At the PET-MAD-S 1.6 (machine-learned potential) level, Cs2CuBiF6 (cesium copper bismuth fluoride) (P4/mmm) shows an atomic volume of 19 Å3/atom.
At the r²SCAN level, ordered PbTe0.5S0.5 (Fmmm) shows an atomic volume of 29 Å3/atom.
According to GFN1-xTB (tight binding), ordered Sn0.375Si0.625 (R3m) ((0001) in-plane biaxial strain of +2.4%) has an atomic volume of 27 Å3/atom.
At the SevenNet-0 (machine-learned potential) level, W7Re (C2/m) shows an atomic volume of 16 Å3/atom.
At the PET-OMat-S (machine-learned potential) level, Mn2PBr (Cm) (-2% axial strain in the [100] direction) (remark: doubtful: it relaxed to a cell whose proportions differ from the given one's by over 8%) shows an atomic volume of 18 Å3/atom.
According to GGA-PBEsol, LiMgCl2 (P4/mmm) (at 10 GPa) has an atomic volume of 17 Å3/atom.
At the GFN1-xTB (tight binding) level, α-trisilicon tetranitride ((0001) in-plane biaxial strain of +1%) shows an atomic volume of 12 Å3/atom. As measured, unstrained Si3N4 (P31c) has a volume of 10.49 Å³/atom (diffraction).
At the GGA-PBEsol level, lead(II) zirconate (P4mm) shows an atomic volume of 14 Å3/atom. As measured, PbZrO3 (Pbam) has a volume of 14.25 Å³/atom (300 K, diffraction).
At the GGA-PBEsol level, Cs2FCl (P4/mbm) shows an atomic volume of 31 Å3/atom.
According to revPBE, ScVMo2 (P2/m) (-1.5% biaxial strain in the (010) plane) has an atomic volume of 16 Å3/atom.
According to GGA-PBE, GaAl2N3 (gallium aluminum nitride) (Cm) (Cm ordering, 39% unlike pairs) has an atomic volume of 11 Å3/atom.
At the GFN1-xTB (tight binding) level, SnSi5C3Ge3 (P3m1) (-0.5% axial strain in the [0001] direction) shows an atomic volume of 17 Å3/atom.